Simulation summary

| Crystal | Space group | Case | Functional | Ionization potential (IP) [eV] | observed |
|---|---|---|---|---|---|
| tetragonal AgCd2AlSe4 | I-42m, tetragonal | (110) face, top layer Se, then 2 Cd, from the bulk band edges | HSE06 | 6.35 | - |
| KNaEuNbO5 | P4/nmm | (101) surface, ending in half a plane of Na over 2 O, from the bulk band edges | r²SCAN | 4.26 | - |
| tetragonal LuAsO4 | I4_1/amd, tetragonal | (110) face, top layer 2 O, then LuAs, from the bulk band edges | HSE06 | 9.42 | - |
| monoclinic CaTa2O6 | C2/m, monoclinic | (10-1) face, top layer O, then O and TaO, from the bulk band edges | HSE06 | 8.27 | - |
| monoclinic Sr2LaSbO6 | P2_1/c, monoclinic | (010) face, top layer O, then O and SrO, from the bulk band edges | r²SCAN | 5.96 | - |
| cubic Pb2MgTeO6 | - | (100) face, top layer half a plane of Pb2O2, then MgTeO4, from the bulk band edges | HSE06 | 6.81 | - |
| tetragonal Ba4Zr3TiO12 | P4/mmm, tetragonal | (100) face, top layer Zr3TiO8, then Ba4O4, from the bulk band edges | HSE06 | 6.66 | - |
| CaZn7O8 | P3m1 | (10-10) surface, ending in CaZnO2 over Zn2O2, from the bulk band edges | r²SCAN | 4.20 | - |
| monoclinic Ag2CdGeTeSe3 | Cm, monoclinic | (111) face, top layer Ag, then Se and Cd, from the bulk band edges | HSE06 | 5.63 | - |
| monoclinic AgCd2InS4 | Cm, monoclinic | (001) face, top layer Cd, then S, from the bulk band edges | HSE06 | 5.71 | - |
| Sb2Se3 | C2/m | (20-1) surface, ending in SbSe over Se and Sb, from the bulk band edges | r2SCAN+rVV10 | 4.74 | Sb2Se3 (orthorhombic, Pbnm setting, Pnma): ionisation energy = 5.13 eV ((100) face, XPS valence band edge and secondary electron cut-off) |
| cubic perovskite PbTiO3 | - | (310) face, top layer half a plane of O, then PbTiO, from the bulk band edges | HSE06 | 6.09 | PbTiO3 (P4mm): ionisation energy = 6.9 eV (valence band maximum relative to vacuum) |
| cubic CoSbS | P2_13, cubic | (110) face, top layer half a plane of S, then Co, from the bulk band edges | r²SCAN | 5.25 | - |
| BaMg2OsH8 | P42/mmc | (001) surface, ending in half a plane of BaH2 over H, from the bulk band edges | HSE06 | 4.67 | - |
| tetragonal Ba2Cu2CoO2S2 | I4/mmm, tetragonal | (105) face, top layer half a plane of O, then Cu, from the bulk band edges | HSE06 | 4.13 | - |
| tetragonal Mg5TeSe4 | I-4m2, tetragonal | (001) face, top layer half a plane of Te, then Mg, from the bulk band edges | HSE06 | 7.48 | - |
| orthorhombic SrYCuSe2S | Cmcm, orthorhombic | (130) face, top layer Cu, then SrS, from the bulk band edges | r²SCAN | 4.27 | - |
| orthorhombic WOF3 | P2_12_12_1, orthorhombic | (101) face, top layer F, then half a plane of F, F, F and W, from the bulk band edges | r2SCAN+U | 8.12 | - |
| Cu2Al2Te3S | C2 | (110) surface, ending in Cu over Te, from the bulk band edges | r2SCAN+rVV10 | 4.90 | - |
| 57R-SiC | R3m, rhombohedral | (01-12) face, top layer SiC (out of Si4C4), then half a plane of Si4C4, Si3C3 (out of Si4C4), Si2C2 (out of Si3C3) and Si4C4, from the bulk band edges | HSE06 | 6.10 | SiC (cubic, F-43m): ionisation energy = 7 eV (photoemission threshold) |
| LiCa2InGe2 | Pnma | (100) surface, ending in LiCa over CaIn, from the bulk band edges | HSE06 | 2.23 | - |
| monoclinic Mg2Cd2TeSe3 | C2, monoclinic | (001) face, top layer half a plane of Se, then Mg, from the bulk band edges | HSE06 | 6.70 | - |
| cubic Mg3ZnO4 | Pm-3m, cubic | (310) face, top layer MgZnO2, then Mg2O2, from the bulk band edges | r²SCAN | 4.80 | - |
| triclinic Cu4Ga3AlSe8 | P1, triclinic | (001) face, top layer Se, then Ga, Se, Ga, Se, Cu, Se, Cu, Se and Ga, from the bulk band edges | HSE06 | 5.69 | - |